First-principles data

monoclinic AsIn₂P (Pm, No. 6) by PET-MAD-S 1.6 (machine-learned potential) => formation energy -0.38 eV per atom
SrPdBr6 (R-3) by DFT (LDA) (remark: doubtful: it includes the strain energy of another functional's geometry) => formation energy -1.19 eV per atom
γ-titanium aluminide, +0.5% uniaxial strain along [001] by DFT (LDA) => calculated band gap 0.00 eV [measured: unstrained TiAl (phase not stated): band gap 0 eV (metallic, no gap)]
Ti2MoS2Se4 (P3m1) by DFT-HSE06 (remark: doubtful: it includes the strain energy of another functional's geometry) => formation energy -1.03 eV per atom
hexagonal Nb₃O₆Pb (P6₃22, No. 182) by MS-B86bl => density of states within about 0.4 eV of the Fermi level 0.415 states/eV per atom
rhombohedral AsBiZr₂ (R3̄m, No. 166) by DFT-HSE06 => elastic Debye temperature 291.3 K
rhombohedral AlCaSSb (R3m, No. 160) by PET-OMat-S (machine-learned potential) => volume 31.0 Å³ per atom
monoclinic C₂H₅F₆N₂Bi (P2₁/c, No. 14), on the lattice of C2H5F6N2Sb by DFT (LDA) => mean electron effective mass 1.83 electron masses
monoclinic Ir₁₀NbV (C2/m, No. 12), on the lattice of ZrNbIr10 by DFT-PBEsol => bulk modulus 296 GPa
tetragonal Ge₂TaV₂ (P4/mbm, No. 127), +1% uniaxial strain along [100] by DFT-PBEsol => density of states within about 0.2 eV of the Fermi level 0.815 states/eV per atom, energy relative to the unstrained cell -1.146 meV/atom, uniaxial stress, positive in tension -0.119 GPa
Ag15P4S16Cl3 (I-43d), +1.5% biaxial strain in the (110) plane by DFT-r2SCAN (remark: doubtful: the cells may differ in a second way, such as a distortion that only some of them made, so their differences needn't come from the stated change) => volume 21.8 Å³ per atom [measured: unstrained Ag15P4S16Cl3 (I-43d): volume 21.49 Å³/atom (diffraction)]
triclinic Mo₃O₁₆WZr₂ (P1, No. 1), -0.5% biaxial strain in the (001) plane by DFT-r2SCAN => longest distance from W to its first shell of neighbours 2.045 Å, strain normal to the (001) plane 0.367 %
tetragonal manganese dihydride (I4/mmm, No. 139), at 5 GPa by DFT-PBEsol (remark: not the ground state) => change in volume -3.558 %
cubic CdS₄Y₂ (Fd3̄m, No. 227), on the lattice of Sc2CdS4 by DFT-r2SCAN => hole mass (harmonic mean over directions) 0.523 m_e
tetragonal samarium disulfide (P4/nmm, No. 129) by PET-OMat-S (machine-learned potential) (remark: doubtful: it includes the strain energy of another functional's geometry) => formation energy -1.66 eV per atom
GeBr3 (R-3), on the lattice of SiBr3 by r2SCANh => calculated smallest direct gap 3.869 eV